DFT results

cadmium rhodium chloride (CdRhCl6) (R-3, #148) by vdW-DF-C09 -> volume per atom 21 Å3/atom
Hf2FeCu intermetallic (P4/mmm, #123) by DFT-r2SCAN -> bulk modulus 158 GPa
WTa2Si3C6 (P3m1, #156) by DFT-HSE06 (remark: doubtful: it includes the strain energy of another functional's geometry) -> ΔEf 0.0 eV per atom
vacancy-ordered double perovskite Cs2TeBr6 (Fm-3m, #225), [001] axis strained by +1.5%, remaining dimensions unchanged by r2SCAN0 -> calculated electronic band gap 3.6 eV [experimental value: unstrained Cs2TeBr6 (Fm-3m): optical gap = 2.2 eV (optical)]
C4H10F4GeS2 (P21/c, #14), at 1.5 GPa by HSE06+D3(BJ) -> calculated electronic band gap 6.0 eV
europium cobalt arsenide (EuCo4As3) (P4/mmm, #123), keeping the EuCo4P3 lattice by MS-PBEl -> magnetic moment 0.9 μ_B/atom
lithium technetium oxide (LiTcO4) (Cmcm, #63) by BLYP -> conduction-band effective mass 2.26 m_0
BaSrHgPb (F-43m) by r2SCAN+rVV10 -> calculated min. direct gap 0.551 eV